B3LYP run on K2EuGeSe5 in P21/c, monoclinic finished: net magnetization = 0.78 μB/atom
DFT-r2SCAN run on B2 cesium bromide, cell and ions relaxed in r2SCAN+rVV10 (remark: of the electrons alone, at long wavelengths) finished: optical index n = 1.72, birefringence = 0.000; vs experiment: refractive index = 1.667 (at 5000 nm)
r2SCAN-L run on B19 TiPd in Pmma finished: E_f = -0.48 eV/atom
PBE0 run on tetraindium triselenide (In4Se3) in Pnnm, orthorhombic finished: Debye temp. = 177 K; vs experiment: Debye temperature = 198 K (from elastic constants, ultrasonic pulse-echo)